Simulation summary

DFT (PBEsol) gives tetragonal CdPb4S3Se2 (I4/mmm) a C33 of 125.3 GPa, a C44 of 11.89 GPa, a Poisson's ratio (Hill) of 0.290, a polycrystalline longitudinal sound velocity of 3.342 km/s, a shear sound speed (polycrystalline) of 1.818 km/s and a θD from elastic constants of 204.1 K.

r2SCAN meta-GGA predicts that Sr3Ta2ZrO9 (P-3m1) has a C33 of 267.3 GPa, a C44 of 116.6 GPa, a Poisson's ratio (Hill) of 0.301, a polycrystalline longitudinal sound velocity of 6.531 km/s, a shear sound speed (polycrystalline) of 3.485 km/s and a θD from elastic constants of 487.0 K.

DFT (PBEsol) predicts that TiO2 (P42/mnm) (on the lattice of SnO2) has a C33 of 235.8 GPa, a C44 of 83.82 GPa, a Poisson's ratio (Hill) of 0.171, a polycrystalline longitudinal sound velocity of 7.188 km/s, a shear sound speed (polycrystalline) of 4.528 km/s and a θD from elastic constants of 644.2 K. In the lab, unstrained TiO2 (P42/mnm) shows a C33 of 484 GPa (single crystal, 300 K) and a C44 of 124 GPa. In the lab, unstrained TiO2 (rutile, P42/mnm) shows a Poisson's ratio of 0.28, a longitudinal speed of sound of 9.262 km/s (single crystal, 298 K, Hill average from single-crystal constants, ultrasonic pulse), a transverse speed of sound of 5.04 km/s and a Debye temperature of 760 K.

r2SCAN meta-GGA gives rhombohedral Y4Au2ZnGa (R-3m) a C33 of 113.6 GPa, a C44 of 25.46 GPa, a Poisson's ratio (Hill) of 0.336, a polycrystalline longitudinal sound velocity of 3.846 km/s, a shear sound speed (polycrystalline) of 1.913 km/s and a θD from elastic constants of 224.4 K.

r2SCAN meta-GGA gives rhombohedral RbGdTe2 (R-3m) a C33 of 48.45 GPa, a C44 of 19.70 GPa, a maximum site-projected spin moment of 6.784 μB, a Poisson's ratio (Hill) of 0.247, a polycrystalline longitudinal sound velocity of 3.128 km/s and a shear sound speed (polycrystalline) of 1.813 km/s.

DFT (PBEsol) predicts that rhombohedral MgPb3S4 (R-3m) has a C33 of 99.49 GPa, a C44 of 46.59 GPa, a Poisson's ratio (Hill) of 0.286, a polycrystalline longitudinal sound velocity of 3.953 km/s, a shear sound speed (polycrystalline) of 2.164 km/s and a θD from elastic constants of 250.3 K.

BEEF-vdW gives tetragonal LaY2O4I (P4/mmm) a C33 of 70.76 GPa, a C44 of 0.50 GPa and a Poisson's ratio (Hill) of 0.363.

DFT (PBEsol) gives trigonal SrRh2Se6 (P-31m) a C33 of 102.4 GPa, a C44 of 22.29 GPa, a Poisson's ratio (Hill) of 0.362, a polycrystalline longitudinal sound velocity of 4.171 km/s, a shear sound speed (polycrystalline) of 1.938 km/s and a θD from elastic constants of 229.0 K.

r2SCAN meta-GGA predicts that tetragonal Hf8Ru3Zn (P4/mmm) has a C33 of 204.2 GPa, a C44 of 84.41 GPa, a Poisson's ratio (Hill) of 0.276, a polycrystalline longitudinal sound velocity of 4.314 km/s, a shear sound speed (polycrystalline) of 2.398 km/s and a θD from elastic constants of 299.4 K.

optB88-vdW predicts that tetragonal CS2 (P4_2/mnm) has a C33 of 10.57 GPa, a C44 of 3.30 GPa and a Poisson's ratio (Hill) of 0.378.

r2SCAN meta-GGA gives tetragonal Ta2Co5NiAl4 (I4/mmm) a C33 of 339.3 GPa, a C44 of 141.3 GPa, a Poisson's ratio (Hill) of 0.266, a polycrystalline longitudinal sound velocity of 6.240 km/s, a shear sound speed (polycrystalline) of 3.522 km/s and a θD from elastic constants of 507.0 K.

DFT (PBEsol) predicts that trigonal B3Al3As2Sb4 (P3m1) has a C33 of 186.4 GPa, a C44 of 28.75 GPa, a Poisson's ratio (Hill) of 0.322, an estimated Vickers hardness (empirical correlation) of 4.137 GPa, a polycrystalline longitudinal sound velocity of 4.657 km/s and a shear sound speed (polycrystalline) of 2.386 km/s.

HSE06+D3 predicts that tetragonal FeO4 (I-42m) (on the lattice of RuO4) has a C33 of 8.37 GPa, a C44 of 3.06 GPa and a Poisson's ratio (Hill) of 0.260.

HSE12 predicts that tetragonal LaOs2Zn2C (P4/mmm) has a C33 of 246.8 GPa, a C44 of 87.32 GPa, a Poisson's ratio (Hill) of 0.259, a polycrystalline longitudinal sound velocity of 5.198 km/s, a shear sound speed (polycrystalline) of 2.966 km/s and a θD from elastic constants of 390.6 K.

DFT (PBEsol) gives tetragonal ScPt5As (P4/mmm) (on the lattice of ScPt5P) a C33 of 374.0 GPa, a C44 of 103.2 GPa, a Poisson's ratio (Hill) of 0.335, a polycrystalline longitudinal sound velocity of 4.839 km/s, a shear sound speed (polycrystalline) of 2.410 km/s and a θD from elastic constants of 324.4 K.

rev-vdW-DF2 predicts that tetragonal LaPtGe2Si (I4mm) has a C33 of 147.7 GPa, a C44 of 48.22 GPa, a Poisson's ratio (Hill) of 0.312, a polycrystalline longitudinal sound velocity of 4.340 km/s, a shear sound speed (polycrystalline) of 2.268 km/s and a θD from elastic constants of 277.6 K.